L21 MnCo2Si by r2SCAN meta-GGA -> total magnetic moment per atom 1.25 Bohr magnetons per atom [observed: saturation moment per atom 1.23 μB (L2_1 Heusler)]
ordered Cd0.5Hg0.25Zn0.25Se0.75S0.25 in #25 by HSE06 hybrid DFT -> computed minimum direct band gap 1.137 eV
SrGeAs2O8 in #12 by HSE06 hybrid DFT -> computed minimum direct band gap 5.095 eV
Ca2La4Sn2AsN in #139 by WC -> DOS near E_F (about ±0.2 eV) 0.587 states/eV per atom
AgSn2Sb3 in #9 by mTASK -> DOS near E_F (about ±0.4 eV) 0.072 states/eV per atom
B4PAs2Sb in #25, -0.5% (100) biaxial strain by DFT (PBEsol) -> computed electronic band gap 0.38 eV
Ta3W5 in Cmmm by SCAN -> enthalpy of formation -0.10 eV atom⁻¹
SrHg3Ga in #107 by DFT (PBEsol) -> enthalpy of formation -0.39 eV atom⁻¹
silicon carbide (SiC) in #12, under uniaxial strain of -3.6% in the [100] direction by DFT-LDA (remark: without LO-TO splitting) -> maximum zone-center phonon frequency (no LO-TO splitting) 1075 cm-1 [observed: unstrained SiC (3-layer polytype, F-43m): highest zone-centre phonon 795 cm⁻¹ (Raman)]
K2Li4BiAs in #25 by rVV10 (remark: doubtful: the gap is so narrow that the bands may be inverted) -> effective mass of electrons 0.12 m0
Mg4IrCuGe2 in P-6m2 by DFT (PBEsol) (remark: without LO-TO splitting) -> maximum zone-center phonon frequency (no LO-TO splitting) 324 cm-1
SrLaAgSe3 in #12 by PET-OMAD-S (machine-learned potential) -> B_0 40 GPa
ThCr2Si2-type SrCo2Si2 in I4/mmm, +1% biaxial strain in the (001) plane by WC -> DOS near E_F (about ±0.2 eV) 0.557 states/eV per atom
IrNiCuAl3 in #99 by MACE-MPA-0 (machine-learned potential) -> B_0 179 GPa
GaSiCN in P3m1, on the lattice of AlSiCN by MVS -> computed minimum direct band gap 4.081 eV
AuAg3 in Fmmm by r2SCAN meta-GGA -> DOS near E_F (about ±0.4 eV) 0.255 states/eV per atom